Simulation summary

Q: What does GW (G₀W₀@PBE) give for cubic boron arsenide (F-43m) (-1.6% isotropic strain within the (001) plane)?
A: The calculated lowest direct band-gap energy E_dir is 4.026 eV.
As measured, unstrained BAs (zinc blende, F-43m) has a smallest direct gap of 4.12 eV (300 K, spectroscopic ellipsometry).

Task: estimate the PBE result for PbZnAsI (Pmm2).
Answer: electronic density of states near the Fermi level (within about 0.2 eV) 0.316 states/eV per atom and mean carrier speed at the Fermi energy 3.926 10⁵ m/s

Task: estimate the r2SCAN result for Cs2TeBrF6 (Fm-3m).
Answer: calculated bandgap 0.0 eV

Q: What does PBEsol give for Ti4AlN3 (P63/mmc) (-2% isotropic strain within the (0001) plane)?
A: The lowest optical phonon frequency at Γ (imaginary shown as negative) is 69.95 cm⁻¹.

Task: estimate the B3LYP result for ScInN2 (R-3m).
Answer: calculated lowest direct band-gap energy E_dir 4.149 eV

Q: What does PBEsol0 give for Pb3WO5BrCl (Cmcm) (-2% isotropic strain within the (010) plane)?
A: The calculated bandgap is 3.9 eV.

Task: estimate the LDA result for ordered Ge0.5Si2.5N4 (I-4) ([110] axis strained by +1.5%, remaining dimensions unchanged) (remark: doubtful).
Answer: average electron effective mass 0.61 m0

Q: What does HSE06 give for KLaSn2O6 (P4/mmm) (+2.4% biaxial strain parallel to (001), zero out-of-plane strain)?
A: The calculated bandgap is 2.5 eV.

Task: estimate the SevenNet-0 (machine-learned potential) result for BaSrHf2O6 (Amm2) (-1% isotropic strain within the (001) plane).
Answer: mean atomic volume 14 A^3/atom

Q: What does PBE+D3 give for ordered Al0.5Ga0.5Sb (P4/mmm)?
A: The calculated bandgap is 0.0 eV.

Q: What does MACE-MPA-0 (machine-learned potential) give for C15 KBi2?
A: The polycrystalline longitudinal sound velocity is 2.315 km/s, the isotropic aggregate V_S is 1.097 km/s and the elastic Debye temperature θ_D is 110.5 K.
Measurements on it find a Debye temperature of 123.4 K (single crystal, calorimetric, low-temperature specific heat).

Q: What does PET-OMat-S (machine-learned potential) give for CoFe3 (P4/mmm)?
A: The mean atomic volume is 11 A^3/atom.

Q: What does rev-vdW-DF2 give for SnBi2Sb2Te7 (P3m1) (+0.8% biaxial strain in the (0001) plane)?
A: The strain-induced change in total energy is 0.826 meV/atom and the direction-averaged in-plane stress σ_ip (positive for tension) is 0.502 GPa.

Task: estimate the LDA result for ordered Sc0.25Al0.75N (P3m1) (at 8 GPa).
Answer: harmonic mean of the directional hole effective masses 1.261 m0

Q: What does LDA give for TiVO4 (I-4m2) (+1.2% isotropic strain within the (001) plane)?
A: The magnetic moment is 0.1 μB per atom.

Task: estimate the PBEsol result for KLiSe (P4/nmm) ([100] axis strained uniaxially by +1.6%).
Answer: lattice parameter c 7.139 Å, density 2.882 g/cm³, mean distance to the closest neighbouring atom 2.838 Å, minimum distance from Li to its nearest neighbors 2.615 Å, longest Li bond length in the first coordination shell 2.650 Å and mean transverse normal strain -0.366 %
Experimentally, unstrained KLiSe (P4/nmm) has a = 4.517, c = 7.241 Å (Guinier X-ray powder diffraction).

Q: What does PBE give for K2YAuCl6 (Fm-3m)?
A: The ΔE_f is -1.7 eV atom⁻¹.

Task: estimate the PBE result for palladium oxide (F-43m).
Answer: mean atomic volume 15 A^3/atom
Measurements on PdO (P42/mmc) find a volume of 12.23 Å³/atom (diffraction).

Task: estimate the PW91 result for PZT 50/50 (P4mm).
Answer: mean atomic volume 14 A^3/atom

Q: What does PET-MAD-S 1.6 (machine-learned potential) give for In3P2As (Pmn21)?
A: The mean atomic volume is 27 A^3/atom.

Task: estimate the PBE result for Sr2HfTiO6 (P4/mmm) (at 6 GPa).
Answer: ΔV/V_0 -3.330 %

Q: What does r2SCAN give for Ca2ZrTiO6 (Fm-3m)?
A: The density is 4.137 g/cm³, the mean distance to the closest neighbouring atom is 2.122 Å, the a-axis lattice constant is 7.969 Å and the average nearest-neighbor distance at the 12-coordinate Ca site is 2.818 Å.

Q: What does PBE give for LaY2ScO6 (Cm)?
A: The average electron effective mass is 1.29 m0.

Q: What does r2SCAN give for MnTl2V2O8 (P4bm)?
A: The largest atomic spin magnetic moment is 2.530 Bohr magnetons.

Q: What does r2SCAN give for LaYRh6Sn4 (P6/mmm) (remark: doubtful: it includes the strain energy of another functional's geometry)?
A: The ΔE_f is -0.7 eV atom⁻¹.

Q: What does PET-OMAD-S (machine-learned potential) give for Ge3Sb4 (P63/m)?
A: The G_H is 9.96 GPa, the aggregate Young's modulus Y (VRH) is 26.82 GPa, the elastic tensor component C11 is 36.75 GPa, the elastic tensor component C12 is 20.89 GPa, the elastic tensor component C13 is 25.82 GPa and the elastic tensor component C33 is 51.15 GPa.

Q: What does PBEsol give for Sn3SeTe2 (P-3m1)?
A: The elastic tensor component C44 is 50.72 GPa, the polycrystalline Poisson's ratio ν (Hill average) is 0.244, the polycrystalline longitudinal sound velocity is 3.733 km/s, the isotropic aggregate V_S is 2.172 km/s and the elastic Debye temperature θ_D is 232.4 K.

Task: estimate the PBEsol result for fluorite-type platinum dialuminide (remark: without LO-TO splitting).
Answer: highest optical phonon frequency at Γ 298 cm⁻¹

Q: What does PBE give for zinc-blende cadmium sulfide?
A: The mean atomic volume is 26 A^3/atom.
Experiment gives it a volume of 24.81 Å³/atom (diffraction).

Q: What does HSE06@PBE give for ordered Si0.5Ge0.5 (I-4m2)?
A: The calculated lowest direct band-gap energy E_dir is 1.123 eV.

Task: estimate the PBE+D3+SOC result for Mg2PBr (P3m1) (remark: doubtful).
Answer: harmonic mean of the directional hole effective masses 0.469 m0

Task: estimate the PBEsol result for Hf2Nb2Mo2C5 (Cm) (-0.8% isotropic strain within the (001) plane).
Answer: electronic density of states near the Fermi level (within about 0.4 eV) 0.347 states/eV per atom, strain-induced change in total energy 2.472 meV/atom and direction-averaged in-plane stress σ_ip (positive for tension) -4.032 GPa